First-principles data

Crystal; Symmetry; Case; Theory; Remark; Result; observed
Au1 Cl1 I2 K4; Imma; -; BEEF-vdW; doubtful; hole effective mass (harmonic mean over directions) 2.046 m₀; -
As1 Cl1 Se1; P21/m; -; r2SCAN+D3(BJ); -; 193 nm extinction coefficient 2.103; -
Ni1 Sb4 Te7; P-3m1; P = 4 GPa; optPBE-vdW; doubtful: the average over energy may be far from the value at the Fermi level itself, and can even change the other way; density of states within about 0.4 eV of the Fermi energy 0.470 states/eV per atom; -
Si6H22N2O6P2; P21/c; -; vdW-DF-C09; -; calculated VBM–CBM gap 4.1 eV; -
Co1 Rh5; P-3m1; -; rVV10; -; atomic volume 14 Å³/atom; -
lead(IV) oxide; Pnma; -; DFT (r2SCAN); -; atomic volume 13 Å³/atom; PbO2 (P42/mnm): volume 13.87 Å³/atom (diffraction)
Co3 Sc2 Sn2; R3m; -; DFT (r2SCAN); -; density of states within about 0.2 eV of the Fermi energy 0.633 states/eV per atom; -
Al5 Cu1 Ni1 Pt1; P4mm; -; PET-OMat-S (machine-learned potential); without LO-TO splitting; top zone-centre optical mode 331 cm⁻¹; -
Al3 As5 In4 N2; R3m; -; DFT-PBEsol; -; formation energy -0.1 eV atom⁻¹; -
ordered ZnS0.25Se0.75; Amm2; under uniaxial strain of -0.5% in the [010] direction; DFT (r2SCAN); -; "unit cell dimension a 3.958 Å; cell length b 7.874 Å; cell length c 11.22 Å; ρ_calc 5.038 g/cm³; mean nearest-neighbor separation 2.392 Å; minimum distance from S to its nearest neighbors 2.350 Å"; -
Sc2GeO4; Fd-3m; -; hybrid DFT (HSE06); -; atomic volume 13 Å³/atom; -
FeIrPtGa; F-43m; -; TM; -; "density of states within about 0.2 eV of the Fermi energy 0.843 states/eV per atom; Fermi velocity averaged over the Fermi surface 2.470 10⁵ m/s; spin polarization P close to the Fermi level -62.28 %; maximum local spin moment 3.049 μ_B"; -
Ca6 O2 Si1 Sn1; P4/mmm; -; DFT (LDA); -; formation energy -1.8 eV atom⁻¹; -
Pb3 S2 Te3 Zn2; Imm2; in the unit cell of Cd3Zn2S2Te3; DFT (r2SCAN); -; "mean nearest-neighbor separation 2.560 Å; mean Pb-site bond distance (CN = 4) 2.861 Å"; -
Ge3 S5 Te1; P3m1; -; r2SCAN+D3(BJ); -; density of states within about 0.2 eV of the Fermi energy 0.245 states/eV per atom; -
As4 S3 Se2; C2/c; under uniaxial strain of -2.4% in the [100] direction; PET-MAD-S 1.6+D3(BJ) (machine-learned potential); -; atomic volume 25 Å³/atom; -
Ga2TeSe; -; sheet; hybrid DFT (HSE06); doubtful; E_vac − E_VBM 6.0 eV; -
Al1 O3 Ru1; R-3; -; DFT-PBEsol; -; "density of states within about 0.2 eV of the Fermi energy 0.400 states/eV per atom; spin polarization P close to the Fermi level -89.42 %; maximum local spin moment 0.877 μ_B"; -
Al3 Ga2 N4 P2 Sc1; Cm; biaxially strained by -1% in the (001) plane; MACE-MPA-0 (machine-learned potential); -; atomic volume 15 Å³/atom; -
Au1 In1 O2; P63/mmc; -; DFT (r2SCAN); -; atomic volume 15 Å³/atom; -
Ni1 Pd1 Sn4; P4/mmm; under uniaxial strain of +1.5% in the [001] direction; DFT-PBEsol; -; atomic volume 21 Å³/atom; -
Cu1 Mo1 Ru1 W1; Pmm2; P = 2.5 GPa; DFT (r2SCAN); -; "unit cell dimension a 2.750 Å; cell length b 4.338 Å; cell length c 4.726 Å; ρ_calc 13.09 g/cm³; mean nearest-neighbor separation 2.666 Å; minimum distance from W to its nearest neighbors 2.697 Å"; -
Cd3 Hg2 S1 Se4; R3m; +2% uniaxial deformation along [0001], cell otherwise fixed; hybrid DFT (HSE06); -; calculated VBM–CBM gap 0.5 eV; -
Ga1 Mo1 Zr4; P4/mcc; -; DFT-PBEsol; -; "elastic stiffness c33 171.2 GPa; elastic stiffness c44 45.41 GPa; Poisson's ratio (Hill) 0.367; isotropic aggregate VP 4.804 km s⁻¹; S-wave velocity of the polycrystalline material 2.204 km s⁻¹; elastic-constant Debye temperature TD 272.3 K"; -